- MoNb2V2C5 [R-3m]: DFT-LDA ΔHf -0.45 eV per atom
- Ge3SSe2 [P-3m1]: DFT-LDA ΔHf -0.25 eV per atom
- Bi3Ba4 [I-43d]: r2SCAN meta-GGA ΔHf -1.16 eV per atom
- Nb2ZrHfO8 [Amm2]: DFT (PBEsol) ΔHf -3.01 eV per atom
- Co3Rh3MoTi [P-4m2]: DFT-LDA (remark: doubtful: it includes the strain energy of another functional's geometry) ΔHf -0.32 eV per atom
- MgGeO2 [Pm]: DFT-LDA (remark: doubtful: it includes the strain energy of another functional's geometry) ΔHf -1.83 eV per atom
- AlYN2 [P3m1]: DFT-LDA (remark: doubtful: it includes the strain energy of another functional's geometry) ΔHf -1.58 eV per atom
- Cs2CoS2 [Ibam]: PET-OMat-S (machine-learned potential) ΔHf -0.78 eV per atom
- ordered Ge0.5Si0.5O2 [I-4m2]: DFT-LDA ΔHf -2.49 eV per atom
- LiAgF2 [P63/mmc]: DFT (PBEsol) ΔHf -1.93 eV per atom
- SnInAg6 [P4/mmm]: BLYP ΔHf 0.05 eV per atom
- Ga4TeSe2S [P3m1]: SevenNet-l3i5+D3(BJ) (machine-learned potential) ΔHf -0.51 eV per atom
- zinc-blende GaN [F-43m]: DFT (PBE) ΔHf -0.40 eV per atom [experiment: GaN (P63mc): formation enthalpy -37.7 kcal/mol (N2 equilibrium pressure)]
- BiGa [P4/mmm]: PET-MAD-S 1.6 (machine-learned potential) ΔHf 0.24 eV per atom
- Pb2ZrGeO6 [Pmm2]: DFT-LDA (remark: doubtful: it includes the strain energy of another functional's geometry) ΔHf -2.29 eV per atom
- NaLiTaNbO6 [R3]: DFT (PBE) (remark: doubtful: it includes the strain energy of another functional's geometry) ΔHf -2.61 eV per atom
- ReMoS2Se2 [P3m1]: rev-vdW-DF2 ΔHf -0.55 eV per atom
- TiWRuAl2 [I4mm]: DFT (PBEsol) ΔHf -0.32 eV per atom
- LiNa3BrCl3 [Ima2]: SevenNet-l3i5+D3(BJ) (machine-learned potential) ΔHf -1.82 eV per atom
- MoSeTe [Pm]: r²SCAN+rVV10 (remark: doubtful: it includes the strain energy of another functional's geometry) ΔHf -0.44 eV per atom
- Sn2ZnPb2Te5 [P4mm]: r2SCAN meta-GGA ΔHf -0.14 eV per atom
- B3AlP2Sb2 [Amm2]: DFT (PBE) ΔHf 0.18 eV per atom
- HfAl2SrO6 [Imm2]: DFT-LDA (remark: doubtful: it includes the strain energy of another functional's geometry) ΔHf -3.57 eV per atom
- PtGe4 [Ccce]: r2SCAN meta-GGA ΔHf -0.05 eV per atom
- CuSe [Cmcm]: DFT (PBEsol) (remark: doubtful: it includes the strain energy of another functional's geometry) ΔHf -0.11 eV per atom [experiment: formation enthalpy -36.8 kJ/mol (β, 298 K)]
- TaVC [P3m1]: r2SCAN meta-GGA ΔHf -0.61 eV per atom
- Ti2MoZrSi4 [Pmmm]: BLYP (remark: doubtful: it includes the strain energy of another functional's geometry) ΔHf -0.14 eV per atom
- Zr2Te2SeS [P3m1]: r²SCAN+rVV10 (remark: doubtful: it includes the strain energy of another functional's geometry) ΔHf -1.37 eV per atom
- MoWNb2Se8 [Pmm2]: DFT (PBEsol) (remark: doubtful: it includes the strain energy of another functional's geometry) ΔHf -0.72 eV per atom
- orthorhombic PtSi: SevenNet-l3i5 (machine-learned potential) ΔHf -0.68 eV per atom [experiment: formation enthalpy -120 kJ/mol (298.15 K)]
- Sn2CuAg5 [Pm]: PET-OMat-S (machine-learned potential) ΔHf 0.01 eV per atom
- VNbC2 [R-3m]: DFT (PBEsol) ΔHf -0.53 eV per atom